hafnium titanium oxide HfTiO4 (P2/c, no. 13) by DFT (PBE) → calculated smallest valence-to-conduction band gap at the same k-point 3.161 eV
gallium aluminum nitride Ga2AlN3 (P3m1, no. 156), O substituting for N (O(N)) (site 3 of 6), 1 in 18 by DFT (PBE) → unit-cell edge length a 3.202 Å, unit-cell parameter c 15.60 Å, ⟨dNN⟩ (dopant site, 4-fold coordination) 2.003 Å, change in average atomic volume 1.357 %
Sc2AsPO8 (I-4m2, no. 119) by SevenNet-l3i5+D3(BJ) (machine-learned potential) → bulk modulus K 159 GPa
Co2GeSi (C2/m), (100) surface, 11.6 Å film by DFT (PBE) → work function 4.46 eV
Ag2HgSiTe4 (I-42m, no. 121), (100) surface plane, 12.6 Å film by HSEsol → electron affinity (EA) 4.47 eV
SnGe4STe4 (Cm), Sb substituting for Te (site 4 of 4), 1 in 12 by revTPSS → calculated largest gap near EF 0.473 eV, calculated HOMO-LUMO energy gap ΔEHL 0.000 eV
Li-Bi compound Li3Bi (P63/mmc, no. 194), (0001) surface plane, 4.2 Å film by DFT (PBEsol) → electron affinity (EA) 2.06 eV
HCrO2 (Pm, no. 6), neutral H interstitial (H(i)), 32-atom cell by DFT (PBEsol) → maximum atomic displacement in the host lattice 0.516 Å
magnesium cadmium telluride Mg2Cd3Te5 (Cm, no. 8), Al substituting for Cd (Al(Cd)) (site 2 of 3), 1 in 9 by DFT (PBEsol) → substitution energy E_sub 1.00 eV
Ir-Co compound Ir2Co (Immm, no. 71), (100) surface plane, 4.0 Å film by DFT (PBEsol) → density of states within about 0.2 eV of the Fermi energy 1.662 states/eV per atom, spin polarisation near the Fermi level 7.16 %, largest on-site spin moment 1.708 μ_B
In2Ga2AsN3 (Fmm2, no. 42) by DFT (PBEsol) → cell volume per atom 15.8 Å^3/atom
HfO2 (P42/nmc), (100) surface, 19.7 Å film by r2SCAN+D3(BJ)-ATM → surface energy 1.61 J/m^2
GaAlO3 (R-3) by DFT-LDA → calculated band gap 3.70 eV [measured: GaAlO3 (alloy, R-3c): band gap 6.45 eV (film, XPS energy-loss onset)]
indium scandium oxide InSc3O6 (R3, no. 146) by DFT (PBE) (remark: doubtful) → hole effective mass (harmonic mean over directions) 2.191 m0
GeCu2O4 (I-42m, no. 121) by MACE-MPA-0 (machine-learned potential) → lowest zone-center optical phonon frequency (negative if imaginary) 100.6 1/cm
strontium zirconium titanium oxide Sr2ZrTiO6 (I4/m, no. 87), (100) surface plane, 8.4 Å film by DFT (PBEsol) → average nearest-neighbor distance ⟨dNN⟩ 2.042 Å, vertical distance between the film's topmost and bottommost nuclei 7.627 Å, smallest interatomic separation 1.765 Å